First-principles data

HSE06 run on Nb3Rh (Fm-3m) finished: lowest optical phonon at the zone centre (negative if imaginary) = 171.6 cm⁻¹
r2SCAN run on Ir₂NiPt (I4̄m2) finished: lowest optical phonon at the zone centre (negative if imaginary) = 139.3 cm⁻¹
HSE06 run on Cs₂H₄Mg (I4/mmm), +1.6% [100] uniaxial strain, lateral dimensions fixed (remark: without LO-TO splitting) finished: highest zone-center phonon frequency = 1037 cm-1
r2SCAN run on AuCu3Hg4 (P4/mmm), on the lattice of AuCu3Zn4 (remark: without LO-TO splitting) finished: highest zone-center phonon frequency = 272 cm-1
r2SCAN run on Ag3Sc2Au2Zn (P-4m2) finished: volume = 18 Å³/atom
HSE06 run on LaLi₃P₂ (P3̄m1) finished: density = 3.481 g/cm³, mean distance to the nearest neighbour = 2.627 Å, lattice constant a = 4.218 Å, lattice constant c = 6.864 Å, mean distance from the P site to its 10 nearest neighbours = 2.805 Å
r2SCAN run on Cs2CaMgI2Br4 (I4/mmm) finished: formation energy = -2.0 eV/atom
LDA run on Mg2TiGeSe6 (R3) (remark: doubtful: it includes the strain energy of another functional's geometry) finished: formation energy = -0.8 eV/atom
SevenNet-l3i5 (machine-learned potential) run on C₃HfNbTa (I4mm) finished: elastic constant C44 = 130.4 GPa, Poisson's ratio (Hill average) = 0.254, longitudinal speed of sound in a polycrystal = 6.581 km/s, transverse speed of sound in a polycrystal = 3.779 km/s, elastic Debye temperature = 549.5 K
LDA run on Ge₂Mo₂SiTi₃W (Amm2) finished: density of states within about 0.4 eV of the Fermi level = 0.764 states/eV per atom, energy of mixing from Ti3Mo3Ge2Si and Ti3W3Ge2Si in the P-62m structure = -1.164 meV/atom
LDA run on Ta2V2WMo (P4mm) finished: volume = 15 Å³/atom
HSE06 run on HfZr2Ru3 (P4/mmm), -1.5% uniaxial strain along [001] finished: calculated band gap = 0.0 eV
PBEsol run on AuMg₃Si₂Y₃ (P6̄2m) (remark: doubtful) finished: resistivity from phonons at 300 K (in the basal plane) = 91.54 μΩ cm, resistivity from phonons at 300 K (along c) = 25.27 μΩ cm, electron-phonon coupling constant λ = 0.146, electrons' mean free path at 300 K = 11.97 nm
vdW-DF-cx run on As₃ScTe₆ (R3m) finished: calculated band gap = 0.5 eV
MS-B86bl run on KTlSe2 (I4/mcm) finished: volume = 32 Å³/atom
MACE-MPA-0 (machine-learned potential) run on CdZn3Se3Te (Cm), +3% uniaxial strain along [001] finished: volume = 27 Å³/atom
r2SCAN run on Cs2AgAuTiS4 (C222) finished: lowest optical phonon at the zone centre (negative if imaginary) = 25.36 cm⁻¹, mean electronic relative permittivity = 4.944, long-wavelength refractive index (mean over directions) = 2.224
PET-OMat-S (machine-learned potential) run on Ag₂CdTe₄Zr (I4̄2m) finished: lowest optical phonon at the zone centre (negative if imaginary) = 25.11 cm⁻¹
PBEsol run on IrNiSi4 (R-3m) finished: elastic constant C33 = 276.8 GPa, elastic constant C44 = 45.44 GPa, Poisson's ratio (Hill average) = 0.382, longitudinal speed of sound in a polycrystal = 5.784 km/s, transverse speed of sound in a polycrystal = 2.526 km/s, elastic Debye temperature = 350.4 K
HSE06+BSE run on strontium orthogermanate (I4/mmm), +0.5% biaxial strain parallel to (001) finished: refractive index at 589 nm with excitons = 2.047
r2SCAN run on ordered In₀.₆₂₅Al₀.₃₇₅As₀.₅Sb₀.₅ (R3m) finished: volume = 30 Å³/atom
PET-OMat-S+D3(BJ) (machine-learned potential) run on BaMg₂S₂Se (Immm) finished: formation energy = -1.7 eV/atom
HSE06 run on ordered Sc₀.₇₅In₀.₁₂₅Ga₀.₁₂₅N (R3m) finished: calculated smallest direct gap = 2.272 eV
PBEsol run on LaLu₃S₈ (P1) finished: bulk modulus = 76 GPa
PET-OMat-S+D3(BJ) (machine-learned potential) run on Rh2O3(II)-type gallia, +1% biaxial strain parallel to (100) finished: energy relative to the unstrained cell = 1.836 meV/atom, mean in-plane stress, positive in tension = 2.991 GPa
HSE06 run on N₂Y₃ (C2/m) finished: calculated band gap = 0.0 eV
PET-OMAD-S (machine-learned potential) run on dimagnesium silicate (P3̄m1), +2% biaxial strain parallel to (0001) finished: volume = 11 Å³/atom; vs expt.: unstrained Mg2SiO4 (Pnma): volume 10.37 Å³/atom (diffraction)
r2SCAN run on CdSeTe₂Zn₂ (P2), ε_[010] = +2.4%, uniaxial finished: volume = 26 Å³/atom
RPA@r2SCAN run on CuPt₂W (P4/mmm) (remark: doubtful: it includes the strain energy of another functional's geometry) finished: formation energy = -0.3 eV/atom
r2SCAN run on CInTi₃ (Cmmm) finished: electron-phonon coupling constant λ = 0.316, electrons' mean free path at 300 K = 4.307 nm
r2SCAN run on Sc2MoAl5 (I4mm) finished: formation energy = -0.4 eV/atom
HSE06 run on Sc4Au3 (R-3m) (remark: doubtful: it includes the strain energy of another functional's geometry) finished: formation energy = -0.7 eV/atom